## monoclinic zirconium oxide (P2₁/c, #14), Ta atom occupying a Zr lattice site (Ta_Zr), x_Ta = 12.5%
PBE results
calculated largest energy gap near the Fermi level: 3.485 eV
calculated energy separation between the highest filled and lowest empty states: 0.000 eV
experiment: undoped ZrO2 (P21/c): band gap 5.5 eV

## Mg2CdZnO4 (P4/mmm), neutral Cd-on-Zn antisite, 32-atom cell
r²SCAN results
calculated largest energy gap near the Fermi level: 1.014 eV
calculated energy separation between the highest filled and lowest empty states: 1.014 eV